With DFT (PBEsol), we obtain for tetragonal CaZn3In [No. 107] (-2% equibiaxial strain in (100)) an average DOS within approximately ±0.2 eV of the Fermi level of 0.410 states/eV per atom, a total energy per atom referenced to zero strain of 4.797 meV atom⁻¹ and an average in-plane normal stress (+ tensile, − compressive) of -1.823 GPa.

With DFT (r2SCAN), we obtain for Ta2RuPt [Cmmm] (+1.6% uniaxial strain along [001], other dimensions held) an average DOS within approximately ±0.2 eV of the Fermi level of 0.512 states/eV per atom, a total energy per atom referenced to zero strain of 4.253 meV atom⁻¹ and a uniaxial stress (+ tensile, − compressive) of 5.399 GPa.

With DFT (PBEsol), we obtain for beta-WB [No. 63] (-1.2% equibiaxial strain in (001)) an average DOS within approximately ±0.2 eV of the Fermi level of 0.379 states/eV per atom, a mean carrier speed at the Fermi energy of 6.784 10⁵ m/s, a total energy per atom referenced to zero strain of 5.693 meV atom⁻¹ and an average in-plane normal stress (+ tensile, − compressive) of -7.793 GPa.

With MS0, we obtain for monoclinic MgHgSe2 [No. 12] an average DOS within approximately ±0.2 eV of the Fermi level of 0.281 states/eV per atom.

Calculations on CoFePdNi [P2/m] with PBEsol+SOC yield an average DOS within approximately ±0.2 eV of the Fermi level of 0.854 states/eV per atom, a maximum site-projected spin moment of 2.785 μ_B and a largest single-atom μ_orb (magnitude) of 0.077 μ_B.

Calculations on orthorhombic MnFe2Al3 [No. 65] (2 GPa) with DFT (LDA) yield an average DOS within approximately ±0.2 eV of the Fermi level of 0.996 states/eV per atom, a spin polarisation in the vicinity of the Fermi level of -58.73 % and a maximum site-projected spin moment of 1.994 μ_B.

With HISS, we obtain for AuIn2 [Fm-3m] (+5.4% shear strain between [001] and [110]) (remark: doubtful: the k-mesh, or the interpolation on it, may be too coarse) an average DOS within approximately ±0.2 eV of the Fermi level of 0.288 states/eV per atom and a mean carrier speed at the Fermi energy of 13.57 10⁵ m/s.

Calculations on Hf4PtPd [P4/mmm] with SCAN yield an average DOS within approximately ±0.2 eV of the Fermi level of 0.529 states/eV per atom.

Calculations on tetragonal NbF4 [No. 139] (biaxially strained by +3% in the (001) plane, cell otherwise fixed) with vdW-DF3-opt1 yield an average DOS within approximately ±0.2 eV of the Fermi level of 0.583 states/eV per atom, a total energy per atom referenced to zero strain of 19.82 meV atom⁻¹ and an average in-plane normal stress (+ tensile, − compressive) of 7.838 GPa.

Calculations on tetragonal Mo7Cu [No. 139] with TM yield an average DOS within approximately ±0.2 eV of the Fermi level of 0.907 states/eV per atom.

As measured, unstrained Co0.75Mn0.25 (alloy, Fm-3m) has an ordered moment of 0.6 μB (for Co, average moment). With HISS, we obtain for hexagonal MnCo3 [No. 194] (using the WCo3 cell parameters) (remark: doubtful: a control may not isolate what it is meant to, or may not be quite as described) an average DOS within approximately ±0.2 eV of the Fermi level of 0.159 states/eV per atom, a spin polarisation in the vicinity of the Fermi level of 38.90 % and a maximum site-projected spin moment of 4.107 μ_B.

With DFT (r2SCAN), we obtain for monoclinic W4CoAl3 [No. 8] (using the Ti4CoAl3 cell parameters) an average DOS within approximately ±0.2 eV of the Fermi level of 0.530 states/eV per atom, a spin polarisation in the vicinity of the Fermi level of 2.32 % and a maximum site-projected spin moment of 1.687 μ_B.